Benchmark for KLi3PbO4 (P-1)

### Volume
| source | value | notes |
|---|---|---|
| MACE-MPA-0 (machine-learned potential) | 12.92 Å³/atom | calculated |
| DFT (r2SCAN) | 12.29 Å³/atom | calculated |
| r2SCAN+rVV10 | 12.11 Å³/atom | calculated |
| DFT-PBEsol | 12.29 Å³/atom | calculated |
| DFT-PBE | 12.84 Å³/atom | calculated |
| lab | 12.34 Å³/atom | diffraction |